First-principles data

AsHfTe in Immm
functional: r²SCAN+rVV10
average volume per atom: 23.1 Å³/atom

Cu2AgP2 in R-3m
functional: r²SCAN+rVV10
calculated density: 6.24 g/cc
formation energy with respect to competing phases: 203 meV per atom
cohesive energy of the solid: 3.62 eV per atom
N(EF): 0.57 per eV per atom

CuGeC in P3
functional: r2SCAN
remark: the magnetic order is undecided
net spin moment: 0.01 Bohr magnetons per atom

CoFe7Rh6 in P4/mmm, (112) face
functional: r2SCAN
surface energy: 2.32 J/m²

BaGeMg in P4/nmm, (001) face
functional: r2SCAN
surface energy: 0.29 J/m²

Ag5O4P in I-4
functional: r²SCAN+rVV10
average volume per atom: 14.2 Å³/atom

Ge2MoN4 in P63/mmc, spin-unpolarized
functional: r2SCAN
calculated bandgap: 0.90 eV

GeSe6Y2Zr in Fdd2, spin-unpolarized
functional: r²SCAN+rVV10
ΔHf: -1.55 eV per atom

AcFrPo2 in Fm-3m
functional: r²SCAN+rVV10
net spin moment: 0.00 Bohr magnetons per atom

O4STi in R-3m
functional: r²SCAN+U+rVV10
average volume per atom: 14.5 Å³/atom

Al2MnSn in P4/nmm
functional: r2SCAN
ΔHf: -0.14 eV per atom

Br6Cl3Cs3Sb2 in P-3m1
functional: HSE06
calculated smallest valence-to-conduction band separation at the same k-point: 2.55 eV

MnCoGe2 in P21/m
functional: r2SCAN
net spin moment: 1.01 Bohr magnetons per atom

Nb2O6Ru in Pbcn
functional: r²SCAN+U
average volume per atom: 11.3 Å³/atom

AgNO5V in P21/m
functional: HSE06+D3
calculated smallest valence-to-conduction band separation at the same k-point: 3.18 eV
calculated density: 4.08 g/cc

Bi6Ca15CrMn2N6 in P4/mmm
functional: r²SCAN+rVV10
ΔHf: -1.10 eV per atom

CrSbTi5V in Pmm2, double counting: fixed, bands: pbesol, kelvin: 600
functional: PBEsol+DMFT at 600 K with a fixed double counting, paramagnetic
energy gap from paramagnetic DMFT: 0.0 eV
DMFT mass enhancement: 1.65
linear specific-heat coefficient γ (DMFT, per f.u.): 59.0 mJ/(mol K²)
DMFT local moment m_loc on long timescales: 1.68 μB
DMFT instantaneous local magnetic moment: 2.71 μB

copper germanide (Cu3Ge) in Fm-3m
functional: r2SCAN
ΔHf: 0.07 eV per atom

Sr6(O2)7 in P-1
functional: r2SCAN
ΔHf: -1.84 eV per atom

ordered In0.5Al1.5O3 in C2/c
functional: HSE06
ΔHf: -2.74 eV per atom

Co3MoN4 in P-43m
functional: r2SCAN
calculated density: 6.29 g/cc
cohesive energy of the solid: 4.97 eV per atom
N(EF): 0.072 per eV per atom

B2O4V in P21, double counting: following, bands: pbesol, kelvin: 600
functional: PBEsol+DMFT at 600 K, paramagnetic
paramagnetic bandgap Eg calculated with DMFT: 3.6 eV
maximum persistent local magnetic moment along one axis in the paramagnetic state (DMFT): 2.96 μB
largest unscreened (instantaneous) local moment along one axis within DMFT: 3.02 μB

CoHfO3 in Pnma
functional: r²SCAN+U
average volume per atom: 11.5 Å³/atom

O20Tc3Ti6V in I41md
functional: r²SCAN+U
energy of the lowest non-altermagnetic order relative to the lowest altermagnetic order: -9.8 meV per magnetic atom

Cr2MnGe in P4/mmm
functional: r2SCAN
calculated density: 6.64 g/cc
cohesive energy of the solid: 3.55 eV per atom
N(EF): 0.358 per eV per atom

ThVN3 in Pm-3m
functional: r2SCAN
shear modulus: 130 GPa
E-modulus: 335 GPa

pyrochlore Hg2O7Ru2
functional: r²SCAN+rVV10
shear modulus: 84 GPa
E-modulus: 220 GPa

BiNaO6Tc2 in Pmn21, (100) face
functional: r²SCAN+rVV10
surface energy: 1.24 J/m²

hafnium mononitride (HfN) in P63/mmc
functional: r2SCAN
average volume per atom: 11.6 Å³/atom
expt.: HfN (Fm-3m): volume 11.53 Å³/atom (diffraction)

C8Mo3V6 in P63/mcm
functional: r2SCAN
ΔHf: -0.35 eV per atom

CoCuMgNiSe4 in P-6m2
functional: r²SCAN+rVV10
ΔHf: -0.51 eV per atom

AlO6RuSr2 in Fm-3m
functional: r2SCAN
net spin moment: 0.00 Bohr magnetons per atom